| Formula | Space group | System | observed | Method | Remark | Volume per atom [Å³ per atom] |
|---|---|---|---|---|---|---|
| Ge2Sn5C | No. 25 | - | - | DFT-PBEsol | - | 26.2 |
| Rh5Cu | P4/mmm | at 4 GPa | - | DFT-PBEsol | - | 13.0 |
| Pd7Li | Fm-3m | - | - | r²SCAN+SOC | - | 14.6 |
| Ca3SnPb2Se6 | No. 12 | - | - | rev-vdW-DF2 | - | 28.1 |
| KInMo2O8 | No. 164 | - | KInMo2O8 (Pnma): volume = 15.81 Å³/atom (diffraction) | DFT-r2SCAN | - | 17.7 |
| LaRuGe | No. 129 | - | - | PET-OMat-S (machine-learned potential) | - | 22.4 |
| magnesium telluride (MgTe) | No. 136 | at 2 GPa | MgTe (P63mc) at ambient pressure: volume = 33.00 Å³/atom (diffraction) | DFT-HSE06 | - | 33.3 |
| TiOsIn2 | No. 216 | - | - | DFT-r2SCAN | - | 17.6 |
| W3NbC2N2 | No. 25 | - | - | PET-OMat-S (machine-learned potential) | - | 10.7 |
| MnRh2Ga | No. 225 | -0.75% uniaxial strain along [001] | - | r²SCAN+rVV10 | - | 13.5 |
| wurtzite magnesium oxide | No. 186 | - | MgO (Fm-3m): volume = 9.44 Å³/atom (diffraction) | DFT-PBEsol | - | 11.8 |
| Rb2TaSCl5 | No. 107 | - | - | DFT-r2SCAN | - | 28.7 |
| Mg3AgCu2 | P-3m1 | - | - | DFT-r2SCAN | - | 16.2 |
| CaCu2Sn2 | No. 12 | - | - | PET-MAD-S 1.6 (machine-learned potential) | - | 21.1 |
| Rb3BAs2 | C2/c | at 3 GPa | Rb3BAs2 (C2/c) at ambient pressure: volume = 34.62 Å³/atom (diffraction) | DFT (LDA) | - | 28.3 |
| Te2Se | R3m | at 0.5 GPa | - | r²SCAN+D3(BJ) | - | 30.3 |
| Na2AuCuSe2 | No. 12 | - | - | DFT (LDA) | - | 23.7 |
| In2AlNAs2 | No. 156 | - | - | DFT-r2SCAN | - | 21.8 |
| Zr3CoZn2 | P4/mmm | - | - | DFT-PBEsol | not the ground state; doubtful | 17.0 |
| RbK3Na2Sb2 | No. 156 | - | - | DFT-PBEsol | - | 37.6 |
| KNaSe | No. 129 | - | KNaSe (Pnma): volume = 28.00 Å³/atom (diffraction) | DFT-r2SCAN | - | 28.8 |
| Co2Sn3 | No. 164 | - | - | HISS | - | 16.8 |
| Ga3AlAsSb2P | Pm | - | - | PET-OMAD-S (machine-learned potential) | - | 24.7 |
| PdNiAuSn | No. 119 | - | - | rev-vdW-DF2 | - | 15.9 |